Ti8NiZn3 (P4/mmm, tetragonal) by PBEsol (remark: without LO-TO splitting) → highest zone-center phonon frequency 306 cm⁻¹
ZrPd2Ge3 (I4/mmm) by PET-OMat-S (machine-learned potential) → lowest optical phonon at the zone centre (negative if imaginary) -73.02 cm⁻¹
ordered Ca0.5Sr0.5S0.5Te0.5 (R3m, rhombohedral) by PBEsol → volume 28.7 Å³ per atom
Ti2ZnGa (P4/mmm), +2.4% biaxial strain in the (001) plane by TM → volume 15.3 Å³ per atom
C2N2S (Cmce, orthorhombic) by rVV10 → volume 19.2 Å³ per atom [lab value: C2N2S (Pbca): volume 18.88 Å³/atom (diffraction)]
LaIr2GeSi (I4mm, tetragonal) by rMS-RPBEl → formation energy -0.92 eV per atom
ZrTaV4 (Pmma) by PBEsol+DMFT → computed band gap 0.00 eV
NaInHfF6 (P312, trigonal), ε_biax = +1% in the (10-10) plane by HSE06 (remark: doubtful) → mean electron effective mass 0.73 electron masses
GeSi6C3 (R3m, rhombohedral), P = 4.5 GPa by r2SCAN+rVV10 → computed band gap 0.00 eV
Cr6GaP (Pm-3, cubic) by PBEsol → bulk modulus 260 GPa
ordered Zr0.5Ti0.5Co (Fm-3m, cubic), ε_biax = -2.4% in the (111) plane by PBEsol → computed band gap 0.00 eV
SrMgO4 (C2, monoclinic), ε_biax = +1.5% in the (100) plane by TASK → onset of strong absorption (10 per μm) 5.057 eV, reflectance at 589 nm 6.172 %, refractive index at 589 nm 1.661, extinction coefficient at 589 nm 0.000, refractive index at 193 nm 1.657, extinction coefficient at 193 nm 0.118
Ti3VC2N2 (R-3m, rhombohedral) by PBEsol → density of states within about 0.2 eV of the Fermi level 0.394 states/eV per atom
bismuth niobate (I41/a, tetragonal), with the lattice vectors of BiVO4 by HSE06 → mean distance to the nearest neighbour 1.929 Å, mean distance from the Nb site to its 4 nearest neighbours 1.845 Å
Be2F3I (Cm, monoclinic) by HSE06+D3 → computed smallest direct gap 6.111 eV
TaTi3Co12 (Immm, orthorhombic) by r2SCAN (remark: doubtful) → net magnetic moment 0.89 μB per atom
Ba2ScBiSn2O9 (Cmmm, orthorhombic) by LDA → computed band gap 2.20 eV
BaIr2Tl5 (Immm, orthorhombic), P = 3 GPa by r2SCAN → density of states within about 0.2 eV of the Fermi level 0.435 states/eV per atom
La3CuGeS7 (P63, hexagonal), with the lattice vectors of La3CuPbS7 by PBEsol → hole mass (harmonic mean over directions) 1.059 m_e
Mn2CoIn (F-43m, cubic), ε_biax = +1.2% in the (001) plane by SOGGA (remark: doubtful) → density of states within about 0.2 eV of the Fermi level 0.620 states/eV per atom, mean Fermi velocity 1.766 10⁵ m/s, spin polarisation near the Fermi level 5.04 %, largest spin moment on one atom 3.134 μB
As2S2Se (R-3m, rhombohedral), ε_biax = +0.75% in the (0001) plane by HSE06+D3 → volume 21.3 Å³ per atom
CaGa4O7 (C2/c, monoclinic), uniaxial strain ∥ [010]: +1.5%, transverse dimensions constant by GLLB-SC → computed smallest direct gap 5.234 eV
LiYbAg2Sb2 (P-3m1, trigonal), ε_biax = +3% in the (0001) plane by r2SCAN+SOC (remark: doubtful: the average over energy may be far from the value at the Fermi level itself, and can even change the other way) → density of states within about 0.2 eV of the Fermi level 1.739 states/eV per atom
YSi3 (I4/mmm, tetragonal) by SCAN → density of states within about 0.4 eV of the Fermi level 0.343 states/eV per atom
Fe2Co7Pt3 (Cm) by EAM (force field) → bulk modulus 186 GPa
RuAsTe (P21, monoclinic) by LDA → computed band gap 0.74 eV
KInS2 (Pna21, orthorhombic) by r2SCAN → median energy of the optical transitions 6.315 eV
Ag2VPO6 (C2/m, monoclinic), (100)-plane biaxial strain: +2%, cell clamped out of plane by HLE17 → hole mass (harmonic mean over directions) 3.991 m_e
wurtzite-stannite Ag2HgGeS4 by r2SCAN → hole mass (harmonic mean over directions) 0.360 m_e, median energy of the optical transitions 5.003 eV
Ga3In4As4Sb3 (R3m, rhombohedral) by HSE06 → computed smallest direct gap 0.412 eV
Ca2RuAuO6 (R3, rhombohedral) by r2SCAN → largest spin moment on one atom 1.581 μB
GeSnS2Te2 (P-3m1) by rev-vdW-DF2 → formation energy -0.11 eV per atom